Simulation summary

YAlN2 (space group P3m1, #156) by optB88-vdW (remark: without LO-TO splitting) => highest Γ-point phonon frequency 737 cm⁻¹
Heusler Ni2MnSn by LDA => formation energy per atom -0.09 eV/atom [lab value: formation enthalpy -118.8 kJ/mol (298 K, direct reaction calorimetry)]
half-Heusler LuNiSb, +2.4% biaxial strain parallel to (111) by PBEsol => calculated band gap 0.00 eV
PtGe4STe4 (space group Cm, #8) by rVV10 => crystal density 6.371 g/cm3, average nearest-neighbor distance ⟨d_NN⟩ 2.708 Å, unit-cell edge length a 7.978 Å, b 4.064 Å, c lattice constant 16.83 Å, β (conventional cell) 100.9 °
BC2P (space group Pmm2, #25) by GW (G₀W₀@PBE) => calculated band gap 0.99 eV
ordered SnS0.5Se0.5 (space group Pmn2_1, #31) by rVV10 (remark: without LO-TO splitting) => highest Γ-point phonon frequency 240 cm⁻¹
GaTaCGe (space group P3m1), +2% biaxial strain in the (0001) plane by PBE => unit-cell edge length a 3.415 Å, c lattice constant 14.20 Å, crystal density 7.765 g/cm3, average nearest-neighbor distance ⟨d_NN⟩ 2.227 Å, longest Ga bond length in the first coordination shell 2.631 Å, strain along the (0001) plane normal -1.542 %
Hf2ZrSiO8 (space group Cm, #8) by MACE-MPA-0 (machine-learned potential) => formation energy per atom -3.30 eV/atom
CuInV2O6 (space group P4/mmm, #123) by PET-OMat-S (machine-learned potential) => softest optical mode frequency at q = 0 (negative if unstable) -185.3 cm⁻¹
wurtzite gallium antimonide (space group P6_3mc, #186), (0001)-plane biaxial strain: +1%, cell clamped out of plane by PBEsol => average nearest-neighbor distance ⟨d_NN⟩ 2.663 Å, shortest Ga–neighbor distance in the first coordination shell 2.663 Å, longest Ga bond length in the first coordination shell 2.665 Å
ordered Mo0.25W0.75O2, atomically thin sheet by PBEsol => effective mass of electrons 0.40 m0
TiGe2O6 (space group C2, #5), -1% biaxial strain parallel to (010) by SevenNet-l3i5 (machine-learned potential) => atomic volume 16.1 A^3/atom
GaAlP2 (space group R3m) by PBEsol => atomic volume 20.3 A^3/atom
MgCdTe2 (space group P3m1), +3% uniaxial strain along [11-20] by LDA => average lateral strain -1.096 %
TiTaRu2 (space group Fm-3m) by PBEsol => formation energy per atom -0.53 eV/atom
tin antimonide (SnSb) (space group Pmna, #53), -2% biaxial strain parallel to (001) by PBEsol (remark: doubtful) => ΔE vs. the undeformed cell 5.074 meV per atom
Fe5Pt2Ni3 (space group P4/mmm, #123), +1% biaxial strain parallel to (001) by PBEsol => density of states within about 0.2 eV of the Fermi energy 0.773 states/eV per atom, DOS spin polarization near E_F -52.35 %, maximum local spin moment 2.758 μB, ΔE vs. the undeformed cell 2.155 meV per atom, average in-plane stress (tensile positive) 2.790 GPa
Na2CrFeF6 (space group C2/m, #12), -2% biaxial strain parallel to (001) by PBE => DOS spin polarization near E_F -15.08 %, maximum local spin moment 3.259 μB, ΔE vs. the undeformed cell 3.202 meV per atom, average in-plane stress (tensile positive) -2.055 GPa
Fe2AsI, atomically thin sheet, +1% in-plane uniaxial strain perpendicular to the shortest lattice vector by PBEsol => magnetic moment per atom 1.33 Bohr magnetons per atom
Ga4TeSeS2 (space group P3m1) by SevenNet-0+D3(BJ) (machine-learned potential) => softest optical mode frequency at q = 0 (negative if unstable) 18.14 cm⁻¹
NaBiSe2 (space group R-3m), on the lattice of AgBiSe2 by r²SCAN => calculated band gap 1.32 eV
HgZn5Se6 (space group Pm, #6), +2% biaxial strain parallel to (001) by SevenNet-l3i5 (machine-learned potential) => ΔE vs. the undeformed cell 5.817 meV per atom, average in-plane stress (tensile positive) 1.843 GPa
FeCo2Ga (space group Cmmm, #65) by PBEsol (remark: doubtful) => density of states within about 0.2 eV of the Fermi energy 0.356 states/eV per atom, DOS spin polarization near E_F 26.50 %
δ-tungsten mononitride, +2% biaxial strain parallel to (0001) by PBE (remark: doubtful: the k-mesh, or the interpolation on it, may be too coarse) => density of states within about 0.2 eV of the Fermi energy 0.518 states/eV per atom